Formula	Space group	Case	Theory	Mean atomic volume [Å³/atom]	measured
CuIn	R-3m	-	PBE	18	-
Ba2AlTaO6	Fm-3m, #225	-	LDA	12	-
TaN	P63/mmc	-1.5% biaxial strain in the (11-20) plane	r2SCAN	10	unstrained TaN (P63/mmc): volume = 9.89 Å³/atom (diffraction)
LaYAl2O6	R32, #155	at 8 GPa	SevenNet-0 (machine-learned potential)	10	-